Calculated properties

DFT (PBEsol) gives the (11-20) surface of Al3InAsSb3 in #160 (4.3 Å film) a CBM depth below vacuum of 3.45 eV.

DFT (PBEsol) predicts that Zr4Pd2O in Fd-3m (remark: doubtful) has a DOS within ~0.4 eV of EF of 0.970 states/eV per atom.

PBE0@PBE predicts that the (010) surface of BaPI in #9 (12.7 Å film) (remark: doubtful: the cells may differ in a second way, such as a distortion that only some of them made, so their differences needn't come from the stated change) has a CBM depth below vacuum of 3.37 eV.

rVV10 gives GaAsP2Se6 in #146 a lattice constant a of 6.741 Å, a lattice constant c of 19.94 Å, a ρ of 4.318 g cm⁻³, an average distance from each atom to its closest neighbor of 2.389 Å and an average interlayer spacing of 6.648 Å.

PBE+D4 gives indium sesquitelluride in #166 a DOS within ~0.2 eV of EF of 0.273 states/eV per atom.

PBE+D3(BJ) gives WMoS4 in #59 a calculated Eg of 0.81 eV. In experiments on WMoS4 (alloy, P63/mmc), the band gap is 1.4 eV (photoluminescence at ambient conditions).

HSE06@PBE predicts that cadmium metastannate in #12 has a calculated Eg of 2.07 eV. When CdSnO3 (Pnma) is measured, the optical gap is 3.0 eV (at an unstated temperature).

PW91 gives the (11-20) surface of CdZnSSe in #156 (6.2 Å film) (remark: doubtful: it includes the strain energy of another functional's geometry) a surface energy γ of 0.39 J/m2.

rev-vdW-DF2 predicts that a Si_Ge center in TiRuGe in #129 (1 in 8) (remark: doubtful: it includes the strain energy of another functional's geometry) has a ΔE_sub of -0.30 eV.

DFT (PBEsol) gives the (100) surface of AgAl6 in C2/m (13.0 Å film) a surface energy γ of 1.17 J/m2.

PW91 gives the (11-20) surface of wurtzite magnesium monoxide (16.5 Å film) a CBM depth below vacuum of 2.39 eV. In experiments on MgO (Fm-3m), the electron affinity is 1 eV.

DFT (PBE) gives the (010) surface of FeNiB2 in #31 (15.6 Å film) (remark: doubtful) a DOS within ~0.2 eV of EF of 0.637 states/eV per atom.

DFT (r2SCAN) gives ZrTiSe2Te2 in #6 a DOS within ~0.2 eV of EF of 0.255 states/eV per atom.

PBE+D3(BJ) gives Nb substituting for Mo (site 1 of 2) in W2Mo2Se5Te3 in P3m1 (1 in 6) (remark: doubtful) a total magnetization of the cell of 0.208 Bohr magnetons and a maximum local spin moment of 0.038 Bohr magnetons.

HSEsol predicts that the (110) surface of NaLaO2 in I41/amd (8.5 Å film) has a calculated minimum direct band gap of 2.882 eV.

DFT (PBE) gives layered α-lithium aluminium oxide a formation energy from the elements of -2.74 eV/atom. In the lab, LiAlO2 (P41212) shows a formation enthalpy of -1190 kJ/mol (298 K, Kubaschewski's thermochemical tables).

SevenNet-0 (machine-learned potential) predicts that a neutral O vacancy (site 2 of 2) in GaAlO3 in R32 (40-atom cell, from the pure elements) has an E_f of 6.41 eV.

HSE06+D3(BJ) predicts that the (110) surface of chalcopyrite cadmium tin diarsenide in #122 (8.7 Å film) has an IP of 5.32 eV.

PW91 gives FePtGa2 in P4/mmm an average Fermi velocity of 4.805 10⁵ m/s.

HSE06@PBE gives the (100) surface of InGaPAs in #31 (4.1 Å film) an IP of 5.75 eV.

DFT (PBE) predicts that a neutral Mo_S center in a sheet of moly disulfide (36-atom cell, S-rich) has an E_f of 7.87 eV.

DFT (LDA) gives a 2D sheet of CdI2-type stannic selenide (2 layers) a cleavage energy of 0.21 J/m2.

DFT (LDA) predicts that SiGeO4 in #65 has a calculated widest DOS gap near the Fermi level EF of 2.511 eV and a calculated E_gap (HOMO-LUMO) of 2.511 eV.

PET-OMat-S (machine-learned potential) predicts that a neutral V_Si center in β-trisilicon tetranitride (28-atom cell, Si-rich) has an E_f of 11.23 eV.